Computed values

Experiment gives unstrained Pb1 S2 Sn1 (Pnma) an optical gap of 1.05 eV. When Pb1 S2 Sn1 (Amm2) (biaxial ε∥ = +2%, (001) plane) is calculated with DFT-HSE06 (remark: doubtful: the k-points may have missed a band edge, or a crossing of bands), the calculated band gap is 1.4 eV.
We ran DFT-HSE06 on Cd3 Fe4 Ge1 (P4/mmm) (remark: doubtful: it relaxed to a cell whose proportions differ from the given one's by over 8%) and found that its calculated band gap is 0.0 eV.
When Cu3 Fe3 Mn2 Pt4 (P2/m) is calculated with DFT-HSE06, the calculated band gap is 0.0 eV.
When Nb1 Se5 W1 (P21/m) is calculated with HSE12s, the calculated band gap is 0.0 eV.
In experiments on MgGeP2 (sphalerite, F-43m) at ambient pressure, the band gap is 2.0 eV. We ran DFT-HSE06 on magnesium germanium phosphide (MgGeP2) (I-42d) (3 GPa) and found that its calculated band gap is 2.0 eV.
We ran DFT-HSE06 on Al1 Ga4 In1 N6 (R3) ((11-20) plane strained biaxially by +2%, remaining dimensions unchanged) and found that its calculated band gap is 2.7 eV.
As measured, unstrained P (black phosphorus (orthorhombic), Cmce) has a band gap of 0.33 eV (4.4 K, scanning tunneling spectroscopy). When rhombohedral phosphorus (biaxial ε∥ = -3%, (0001) plane) is calculated with HSE12s, the calculated band gap is 0.0 eV.
When As2 In5 P2 Sb1 (P1) (ordered P1 structure with 56% unlike-atom pairs) is calculated with DFT-HSE06, the calculated band gap is 0.7 eV.
When MgCdSe2 (P-4m2) is calculated with DD-r2SCANH, the calculated band gap is 2.8 eV.
When unstrained AgCrP2S6 (P2/c) is measured, the optical gap is 1.32 eV (300 K, absorption onset from transmission and reflection). We ran MS0 on silver chromium thiophosphate (AgCrP2S6) (P2/c) ([001] axis strained uniaxially by +2.4%) (remark: not the ground state) and found that its calculated band gap is 1.2 eV.
When In1 N7 Sc4 Y2 (R-3m) (4.5 GPa) is calculated with DFT-HSE06, the calculated band gap is 1.2 eV.
We ran DFT-HSE06 on layered hexagonal MgMoN2 ([11-20] axis strained uniaxially by +0.5%) and found that its calculated band gap is 1.2 eV.
We ran SCAN on Cd3 Mg1 Se4 (R3m) and found that its calculated band gap is 1.3 eV.
We ran optPBE-vdW on Fe1 H6 Pb2 (Fm-3m) and found that its calculated band gap is 0.9 eV.
When Hg3 S2 Se2 Zn1 (Fmm2) is calculated with DFT-HSE06, the calculated band gap is 0.6 eV.
We ran GLLB-SC on Mg3Cd2HgSe6 (P3m1) and found that its calculated band gap is 1.7 eV.
When lanthanum yttrium oxide (LaYO3) (R-3) ((11-20) plane strained biaxially by +1.5%, remaining dimensions unchanged) is calculated with DD-PBE0, the calculated band gap is 6.2 eV.
When LaCuZnGe2 (I-4m2) is calculated with DFT-HSE06, the calculated band gap is 0.0 eV.
When rhombohedral barium bismuthate (+2.4% [0001]/[11-20] shear strain) is calculated with DFT-HSE06 (remark: doubtful: the cells may differ in a second way, such as a distortion that only some of them made, so their differences needn't come from the stated change), the calculated band gap is 0.9 eV.
When La2SSe2 (C2/m) is calculated with GW (G₀W₀@r2SCAN), the calculated band gap is 3.0 eV.
We ran HISS on Cu1 Dy2 Ga1 (P4/mmm) ([001] axis strained uniaxially by -1.5%) (remark: not the ground state) and found that its calculated band gap is 0.0 eV.
Experimentally, Ag4 Ge1 (phase not stated) has a band gap of 0 eV (a metal, no gap). We ran DFT-HSE06 on Ag4 Ge1 (P4/nbm) and found that its calculated band gap is 0.0 eV.
When Ba1 O6 Pb1 Ti2 (Pmm2) (with the lattice vectors of BaPbSn2O6) is calculated with DFT-HSE06, the calculated band gap is 3.1 eV.
We ran MVS on Cd3 Hg1 Se1 Te3 (P3m1) and found that its calculated band gap is 1.5 eV.